[HSEsol] ClINbSe2 (P-1), neutral vacancy on the selenium sublattice (VSe) (site 2 of 2), 30-atom cell: theoretical widest gap near the Fermi level = 1.808 eV, theoretical gap between filled and empty levels = 1.808 eV
[DFT-r2SCAN] Ge3Se2Sn2Te3 (R3m), (11-20) slab, 8.3 Å film: surface energy = 0.22 J/m2
[MS-PBEl] AuPS2 (Pm), freestanding sheet, 3 layers (remark: doubtful): electron affinity = 3.68 eV
[DFT-PBEsol] AsLi2S2Se2Tl (Fmm2): hole mass (harmonic mean over directions) = 0.444 m_e, shear modulus (Hill average) = 12.70 GPa, Young's modulus (Hill average) = 33.01 GPa, highest zone-centre vibration of the computed cell = 389.2 cm⁻¹, energy of mixing from Li2TlAsS4 and Li2TlAsSe4 in the I-42m structure = 1.981 meV/atom, Poisson's ratio (Hill average) = 0.299
[HSE12s] Br2Ca3Cu2O4 (I4/mmm), freestanding sheet, 1 layer: density of states within about 0.2 eV of the Fermi level = 0.109 states/eV per atom
[DFT-HSE06] MgAu7Al2 (Fmmm), Zn substituting for Au (11-fold site), 1 in 21: density of states within about 0.4 eV of the Fermi level = 0.239 states/eV per atom
[N12-SX] L12 Rh3Ta: density of states within about 0.2 eV of the Fermi level = 0.284 states/eV per atom, mean Fermi velocity = 7.772 10⁵ m/s
[DFT-PBEsol] KNa2NiO2 (I4/mmm): density of states within about 0.4 eV of the Fermi level = 0.453 states/eV per atom, spin polarisation near the Fermi level = -97.55 %, largest spin moment on one atom = 0.728 μB
[DFT-PBEsol] FeO6Ta2 (C2/m), (010) slab, 3.8 Å film: largest spin moment on one atom = 3.302 μB
[TASK] Mo2S2SeTe (Pm): hole mass (harmonic mean over directions) = 1.016 m_e
[BEEF-vdW] Ba4BrISe2 (P2/m), sulfur substitutional on selenium (SSe) (site 2 of 2), 1 in 8 (remark: doubtful: it includes the strain energy of another functional's geometry): substitution energy = -0.25 eV
[DFT-PBEsol] Al2As3In6P5 (P1), tin substitutional on phosphorus (SnP) (site 3 of 5), 1 in 10 (remark: doubtful): net spin moment of the cell = 0.224 μB, largest spin moment on one atom = 0.032 μB
[DFT-PBEsol] scheelite-type CaMoO4 (I4_1/a): volume = 12.8 Å³/atom [experiment: volume 12.99 Å³/atom (298 K, diffraction)]
[HSEsol] SnPbGe10S2Se10 (Cm): theoretical band gap = 0.42 eV
[EAM (force field)] Al2Pd5Pt (I4/mmm): volume = 15.0 Å³/atom
[DFT-HSE06] F6PdSn (R-3), vanadium substitutional on tin, 1 in 4: largest spin moment on one atom = 1.635 μB
[DFT-r2SCAN] AlRu5Ti4 (P4/mmm), (101) slab, 11.9 Å film: surface energy = 3.11 J/m2
[DFT-HSE06] CoFeGaTi (F-43m): theoretical band gap = 1.04 eV
[DFT-HSE06] Ag2Cu4Ni (R3m), (11-20) slab, 5.3 Å film (remark: doubtful: it includes the strain energy of another functional's geometry): surface energy = 0.95 J/m2
[DFT-r2SCAN] C54-Si2Ti, cerium substitutional on titanium (CeTi), 1 in 12: density of states within about 0.4 eV of the Fermi level = 0.447 states/eV per atom
[DFT-HSE06] OZr3 (R-3c), tungsten substitutional on zirconium (WZr), 4.17% W: density of states within about 0.4 eV of the Fermi level = 0.405 states/eV per atom
[DFT-PBEsol] Pd5Se4 (P2_1/c), (010) slab, 9.2 Å film: surface energy = 0.91 J/m2
[B3LYP] TlCr5S8 (C2/m), neutral Cr vacancy (site 3 of 3), 28-atom cell (remark: not the ground state; doubtful: the k-mesh, or the interpolation on it, may be too coarse): theoretical widest gap near the Fermi level = 0.675 eV, theoretical gap between filled and empty levels = 0.183 eV
[DFT-PBEsol] Ta2NbCN2 (P3m1): density of states within about 0.4 eV of the Fermi level = 0.407 states/eV per atom